Simulation summary

Task: estimate the DFT (PBE) result for Y2Lu2S3O3 (C2) (remark: doubtful).
Answer: me* 1.61 m_e

Task: estimate the DFT-LDA result for the (100) surface of CoNiSi4 (Pmmn) (5.7 Å film) (remark: doubtful: it includes the strain energy of another functional's geometry).
Answer: surface energy σ 1.99 J/m2

Task: estimate the DFT (PBEsol) result for ordered AlP0.5Sb0.5 (P3m1).
Answer: theoretical maximum gap around the Fermi energy 0.271 eV and theoretical E_gap (HOMO-LUMO) 0.271 eV

Q: What does DFT (PBEsol) give for Ti2CuAl (P4/mmm)?
A: The mean density of states in a window of roughly ±0.4 eV centred on EF is 1.007 states/eV per atom, the shear modulus (VRH average) is 56.99 GPa, the E_VRH is 149.1 GPa, the elastic stiffness c11 is 174.3 GPa, the elastic stiffness c12 is 92.48 GPa and the elastic stiffness c13 is 115.0 GPa.

Q: What does DFT (PBEsol) give for the (11-20) surface plane of ordered Cd0.4Zn0.6S (R3m) (3.9 Å thin film)?
A: The valence band maximum below the vacuum level is 6.14 eV.

Task: estimate the DFT (PBE) result for Hf2ZrSnO8 (Cm).
Answer: me* 0.69 m_e

Q: What does DFT (PBEsol) give for AlAg (P4/mmm)?
A: The theoretical band gap is 0.00 eV.

Task: estimate the MACE-MPA-0+D3(BJ) (machine-learned potential) result for a sheet of Janus SnSSe (P3m1) (2 layers).
Answer: cleavage energy Ecl 0.38 J/m2

Task: estimate the HSE06@PBE result for the (11-20) surface plane of CuPt-ordered Ga0.5Al0.5As (12.2 Å thin film).
Answer: valence band maximum below the vacuum level 5.49 eV

Task: estimate the DFT (PBE) result for Mg4SO3 (Pm-3m) (remark: doubtful: it includes the strain energy of another functional's geometry).
Answer: alloy formation enthalpy from the Fm-3m parent compounds MgO and MgS 320.1 meV/atom

Q: What does revPBE+D3(BJ) give for a neutral Si vacancy in a sheet of HgSiCSe (under +1.5% of biaxial strain in its plane, 36-atom cell) (remark: doubtful)?
A: The electron work function is 4.36 eV.

Q: What does HSE06 hybrid DFT give for the (11-20) surface plane of In3PAsSb (P3m1) (8.7 Å thin film)?
A: The valence band maximum below the vacuum level is 5.24 eV.

Q: What does PBEsol+D3(BJ) give for a Sb substitutional on Te (site 2 of 3) in ordered CdSe0.25Te0.75 (P3m1) (16.7% Sb-doped)?
A: The theoretical E_gap (HOMO-LUMO) is 0.000 eV.

Task: estimate the HSEsol result for a neutral Si vacancy (site 1 of 3) in ordered Ge0.75Si0.25 (Cm) (calculated in a cell of 36 atoms) (remark: doubtful).
Answer: M_tot per cell 0.000 Bohr magnetons

Q: What does r2SCAN+rVV10 give for the (10-10) surface of 1T-NiTe2 (P-3m1) (16.6 Å film)?
A: The electron work function is 4.94 eV.
Experimentally, NiTe2 (P-3m1) has a work function of 4.5 eV (single crystal, (0001) face, 300 K, low-energy cutoff in two-photon photoemission).

Task: estimate the r2SCAN+D3(BJ) result for an isolated sheet of SiS2 (P42/nmc) (2 layers thick).
Answer: cleavage energy Ecl 0.31 J/m2

Q: What does MS2 give for Bi substituting for Mo in BaMo6S8 (R-3) (16.7% Bi)?
A: The mean density of states in a window of roughly ±0.4 eV centred on EF is 0.359 states/eV per atom.

Task: estimate the DFT (PBEsol) result for a film, in (100) orientation, of NiSi (~10 Å thick, outermost Si replaced by Al).
Answer: electron work function 4.17 eV

Q: What does HSE06 hybrid DFT give for ordered AlSe0.5S0.5 (P-6m2)?
A: The theoretical maximum gap around the Fermi energy is 2.011 eV and the theoretical E_gap (HOMO-LUMO) is 2.011 eV.

Task: estimate the r2SCAN+rVV10 result for a film, in (100) orientation, of Co4Pd3 (around 10 Å thick, {211} surface in the parent cubic setting).
Answer: net spin moment 1.25 μB per atom

Task: estimate the r2SCAN meta-GGA result for the (100) surface of CaC2-type LuC2 (I4/mmm) (7.0 Å film).
Answer: electron work function 3.38 eV

Q: What does DFT (PBEsol) give for Al3InGa2P2Sb4 (C2)?
A: The shear modulus (VRH average) is 32.03 GPa, the E_VRH is 81.48 GPa, the highest phonon frequency at q = 0 for the cell used in the calculation is 371.8 cm-1, the alloy formation enthalpy from the I-4m2 parent compounds In2GaPSb2 and Al2GaPSb2 is 0.357 meV/atom, the isotropic Poisson ratio (VRH) is 0.272 and the Vickers hardness HV from an empirical formula is 4.836 GPa.

Task: estimate the DFT (PBE) result for GaAlSbBi (Cm).
Answer: unit-cell edge length a 7.750 Å, cell length b 4.474 Å, lattice parameter c 7.759 Å, ρ 5.595 g/cm^3, mean nearest-neighbour distance 2.722 Å and avg. distance from Bi to its 4 NNs 2.763 Å

Q: What does r2SCAN meta-GGA give for an isolated sheet of NbW3Te3SSe4 (remark: doubtful)?
A: The electron work function is 5.08 eV.